{"formula": "ZrZn", "sg": "P4/mmm", "experiment": "ZrZn (Pm-3m): volume = 18.56 Å³/atom (diffraction)", "xc": "DFT-LDA", "volume [Å³/atom]": 17.3}
{"formula": "GeSn9", "sg": "R3m, no. 160", "case": "(0001) biaxial strain, ε = -1.5%", "xc": "DFT-LDA", "volume [Å³/atom]": 31.1}
{"formula": "Ga5P3Sb2", "sg": "R3m", "xc": "r2SCAN meta-GGA", "volume [Å³/atom]": 23.5}
{"formula": "Na2YInO4", "sg": "P2/m, no. 10", "xc": "r2SCAN meta-GGA", "volume [Å³/atom]": 13.1}
{"formula": "SrTaNO2", "sg": "Ima2, no. 46", "xc": "PET-OMAD-S (machine-learned potential)", "volume [Å³/atom]": 12.9}
{"formula": "Hf4PbGeAs6", "sg": "I-42m, no. 121", "xc": "rMS-RPBEl", "volume [Å³/atom]": 19.6}
{"formula": "CsAcSeTe", "sg": "R3m, no. 160", "case": "under uniaxial strain of -1.6% in the [0001] direction", "xc": "HSE06 hybrid DFT", "volume [Å³/atom]": 42.1}
{"formula": "Na5CuSb2", "sg": "R-3m, no. 166", "xc": "r2SCAN+D3(BJ)", "volume [Å³/atom]": 25.6}